Computed values

When Cu3BrI2 (Imm2, #44) is calculated with PET-OMat-S (machine-learned potential) (remark: without LO-TO splitting), the highest phonon wavenumber at q = 0 (without LO–TO splitting) is 147 1/cm. When CsCl-type UAs is calculated with MACE-MPA-0 (machine-learned potential), the modulus of rigidity (Hill average) is 27.47 GPa, the modulus of elasticity (Hill average) is 75.72 GPa, the elastic stiffness constant C11 is 152.6 GPa, the elastic stiffness constant C12 is 78.87 GPa, the elastic stiffness constant C44 is 22.54 GPa and the ν (Hill average) is 0.378. When BaSrAgBi (F-43m, #216) is calculated with HSE06 (remark: doubtful: the gap is so narrow that the bands may be inverted), the effective mass of electrons is 0.13 mₑ. We ran r2SCAN+SOC on UV2 (Fd-3m, #227) (uniaxial [001] strain of +3%) and found that its density of states within about 0.2 eV of the Fermi energy is 1.820 states/eV per atom, its strain energy E_s is 7.512 meV per atom and its uniaxial stress (tension positive) is 4.814 GPa. We ran HSE06 on Ba2MnP2O8 (C2/m) (-0.8% biaxial strain in the (001) plane) and found that its lattice constant a is 12.11 Å, its b is 5.250 Å, its c lattice constant is 6.923 Å, its calculated density is 4.049 g/cm³, its average nearest-neighbor distance is 1.747 Å and its shortest O–neighbor distance in the first coordination shell is 1.522 Å. We ran r2SCAN50 on Ga2AlP2As (Pmm2, #25) and found that its calculated band-gap energy is 4.07 eV. When Ta2Mo3 (C2/m) is calculated with MACE-MPA-0 (machine-learned potential), the modulus of rigidity (Hill average) is 97.45 GPa, the modulus of elasticity (Hill average) is 262.9 GPa, the ν (Hill average) is 0.349, the longitudinal wave velocity of the polycrystalline aggregate is 5.700 km s⁻¹, the transverse wave speed c_T in a polycrystalline solid is 2.745 km s⁻¹ and the Debye characteristic temperature from elastic data is 359.6 K. We ran PBEsol on Ti2MoCu (Fm-3m, #225) and found that its density of states within about 0.2 eV of the Fermi energy is 0.785 states/eV per atom and its average Fermi velocity is 3.666 10⁵ m/s. We ran PBEsol on rokühnite (H4FeO2Cl2) (uniaxial [001] strain of +1.5%) and found that its volume is 11.9 Å³ per atom. In the lab, unstrained H4FeO2Cl2 (C2/m) shows a volume of 12.06 Å³/atom (diffraction). When Sn2C5Si (Pmm2, #25) is calculated with LAK, the density of states within about 0.2 eV of the Fermi energy is 0.214 states/eV per atom. We ran rev-vdW-DF2 on HfSn2PtS8 (P2/m, #10) (remark: doubtful) and found that its effective mass of electrons is 0.61 mₑ. When MoPt3 (Pm-3m, #221) ((001) biaxial strain, ε_∥ = +1.5%, ε_⊥ = 0) is calculated with AM05, the density of states within about 0.2 eV of the Fermi energy is 1.152 states/eV per atom, the spin polarization near the Fermi level is 16.60 %, the highest spin magnetic moment among all atomic sites is 1.300 Bohr magnetons, the strain energy E_s is 11.36 meV per atom and the avg. in-plane stress (+ = tension) is 8.300 GPa. When PbSrPBr (R3m) is calculated with SCAN, the photon energy at which the absorption coefficient reaches 10 μm⁻¹ is 2.539 eV, the R at 589 nm is 27.50 %, the refractive index at 589 nm is 3.200, the 589 nm extinction coefficient is 0.112, the refractive index at 193 nm is 0.885 and the 193 nm extinction coefficient is 1.919. We ran PBEsol on Sn2NbVO8F2 (Cm) (remark: doubtful) and found that its hole effective mass (harmonic mean over directions) is 3.428 mₑ. When Fe4Ni2CdGa (P-4m2, #115) is calculated with PBEsol, the density of states within about 0.2 eV of the Fermi energy is 0.702 states/eV per atom, the spin polarization near the Fermi level is -32.80 % and the highest spin magnetic moment among all atomic sites is 2.670 Bohr magnetons. We ran MACE-MPA-0 (machine-learned potential) on LiAgSc2Se4 (I-4) and found that its volume is 27.8 Å³ per atom. When BaMn2NP (Cmcm) (at 7.5 GPa) is calculated with PBEsol (remark: not the ground state), the volume is 13.8 Å³ per atom. When LiGaS2 (I-42d) is calculated with r²SCAN, the effective mass of electrons is 0.37 mₑ. We ran HSE06 on LaCr2Si2 (I4/mmm, #139) (remark: not the ground state; doubtful) and found that its net magnetic moment μ is 1.27 μB/atom. We ran MACE-MPA-0 (machine-learned potential) on Ag2TiGaO4 (C2/m) and found that its volume is 12.6 Å³ per atom. We ran r2SCAN+D3(BJ) on S (P21/c, #14) (+2% (010) biaxial strain) (remark: doubtful) and found that its hole effective mass (harmonic mean over directions) is 1.521 mₑ. When AgHgPS2O2 (C2, #5) is calculated with MACE-MPA-0 (machine-learned potential), the modulus of rigidity (Hill average) is 8.17 GPa, the modulus of elasticity (Hill average) is 22.06 GPa, the ν (Hill average) is 0.351, the longitudinal wave velocity of the polycrystalline aggregate is 2.661 km s⁻¹, the transverse wave speed c_T in a polycrystalline solid is 1.276 km s⁻¹ and the Debye characteristic temperature from elastic data is 155.8 K. We ran r²SCAN on Sr6In2O (Fm-3m, #225) (uniaxial [111] strain of +1%) and found that its volume is 34.0 Å³ per atom. We ran PBEsol+U on Pb2MnO3 (P-3m1, #164) and found that its net magnetic moment μ is 0.68 μB/atom.